Simulation summary

* L12 TaCo3 (Pm-3m), (111) surface, 6.2 Å film: DFT-LDA (remark: doubtful: it includes the strain energy of another functional's geometry) surface formation energy 3.25 J m-2
* Al2GaLi3O6 (C2/m): r²SCAN+D3(BJ)-ATM bulk modulus B 155 GPa
* CoFeNi2(110) (Pmm2), 6.1-Å-thick slab: r2SCAN meta-GGA DOS near E_F (about ±0.2 eV) 0.897 states/eV per atom, spin polarization near E_F -66.64 %, max. atomic spin moment m_s 3.117 μ_B
* chromium monosilicide (P63/mmc): DFT (PBE) magnetic moment 0.94 Bohr magnetons per atom
* stannous fluoride(001) (P41212), 15.0-Å-thick slab: RPBE (remark: doubtful: it includes the strain energy of another functional's geometry) surface formation energy 0.22 J m-2
* GeO8SiSn2 (Cmm2), neutral O vacancy (site 2 of 4), 24-atom host supercell: DFT (PBEsol) mean outward relaxation of the nearest neighbours around the defect -0.016 Å, maximum atomic displacement in the host lattice 0.564 Å
* Mo2Ta3W (Amm2), neutral Ta vacancy (next to 4 Mo, 8 Ta and 2 W), 24-atom host supercell: r2SCAN meta-GGA (remark: doubtful: the result may have an error that comes from the set-up or the analysis) mean outward relaxation of the nearest neighbours around the defect -0.030 Å
* CuAu-type In0.5Ga0.5P: GFN1-xTB (tight binding) cell volume per atom 24.1 Å³ per atom
* zirconium disulfide, neutral S vacancy in a sheet, 36-atom host supercell: DFT (PBE) total magnetic moment per cell 0.000 μ_B, max. atomic spin moment m_s 0.000 μ_B
* In2BrI (Amm2), (010) surface, 11.6 Å film: HSE06 hybrid DFT ionisation energy 5.15 eV
* CuSe2Zn (R3m), In dopant on a Cu site, 1/7 substitution: SCAN (remark: doubtful: it includes the strain energy of another functional's geometry) substitutional energy -1.73 eV
* NaBiAsBr (R3m), sheet, 3 layers: PBE+D3(BJ) calculated E_gap 0.00 eV
* BiGaO3 (R32): MACE-MPA-0+D3(BJ) (machine-learned potential) cell volume per atom 13.1 Å³ per atom
* BiS2SbSe, freestanding sheet: HSE06 hybrid DFT calculated E_gap 1.40 eV
* ordered GaP0.5As0.5 (Cm), neutral P vacancy (site 1 of 2), 32-atom host supercell: r2SCAN meta-GGA calculated largest energy gap near the Fermi level 0.660 eV, calculated energy of the lowest unoccupied state relative to the highest occupied state 0.000 eV; vs measured: undoped GaP0.5As0.5 (alloy, F-43m): band gap 2.0 eV (300 K)
* CoCrFeZn (F-43m): DFT (PBEsol) Fermi velocity averaged over the Fermi surface 1.202 10⁵ m/s, spin polarization near E_F 41.30 %, max. atomic spin moment m_s 2.609 μ_B
* Fe2GeZn (P4/mmm): DFT (PBE) cell volume per atom 12.2 Å³ per atom
* antimony triselenide (Pnma), neutral Se vacancy (2-fold site), 40-atom supercell, Sb-rich conditions: MACE-MPA-0+D3(BJ) (machine-learned potential) E_f 0.76 eV
* RuSiW (P31m): DFT (PBEsol) (remark: doubtful: the average over energy may be far from the value at the Fermi level itself, and can even change the other way) DOS near E_F (about ±0.4 eV) 0.836 states/eV per atom
* 2H beta-gallium selenide, C dopant on a Ga site, 1/16 substitution: DFT-LDA (remark: doubtful: the moment doesn't fit the electron count, so bands are partly filled on this k-mesh) total magnetic moment per cell 0.556 μ_B, max. atomic spin moment m_s 0.095 μ_B
* BGaNSb (P3m1): PBE+D2 DOS near E_F (about ±0.2 eV) 0.128 states/eV per atom
* BiS3Sb (Cm), freestanding sheet, 3L: PBE+D3 (remark: doubtful) ionisation energy 6.09 eV
* Be2GaTi3(10-10) (P-3m1), 7.3-Å-thick slab: PET-MAD-S 1.6 (machine-learned potential) surface formation energy 2.16 J m-2
* YSc2N3 (P4/mmm): DFT-LDA a-axis length 3.246 Å, unit-cell edge length c 13.70 Å
* Ta2NbC3 (P-3m1), (10-10) surface, 10.9 Å film: r2SCAN meta-GGA DOS near E_F (about ±0.2 eV) 0.352 states/eV per atom
* FeMnTe2(10-10) (P-3m1), 14.1-Å-thick slab: DFT (PBEsol) calculated E_gap 0.00 eV
* Al2InGaO6 (P-3m1), (10-10) surface, 10.9 Å film: HSE06@PBE ionisation energy 7.10 eV
* ordered Cd0.5Zn0.5S (P3m1): HSEsol calculated largest energy gap near the Fermi level 2.426 eV, calculated energy of the lowest unoccupied state relative to the highest occupied state 2.426 eV
* K2WCl6 (Fm-3m), Tl substituting for K, 1 in 8: r2SCAN meta-GGA (remark: doubtful) DOS near E_F (about ±0.4 eV) 0.779 states/eV per atom
* hexagonal nickel selenide: DFT-LDA DOS near E_F (about ±0.2 eV) 0.651 states/eV per atom, Fermi velocity averaged over the Fermi surface 4.267 10⁵ m/s
* MoSSe (P-6m2): HSE03 calculated largest energy gap near the Fermi level 0.804 eV, calculated energy of the lowest unoccupied state relative to the highest occupied state 0.804 eV; vs measured: MoSSe (Janus 1H monolayer, P3m1): optical gap 1.75 eV (monolayer, 77 K, photoluminescence)
* TiPt3Si4 (Pm), Ge substituting for Si (site 2 of 4), 1 in 16: r2SCAN meta-GGA substitutional energy 0.29 eV